DFT results

Sn2GePb5 (Cmm2, No. 35) by HSE → atomic volume 37.5 Å³/atom
Na3AlP2 (Ibam, No. 72) by PBE0 → atomic volume 22.4 Å³/atom; vs experimental value: volume 22.63 Å³/atom (diffraction)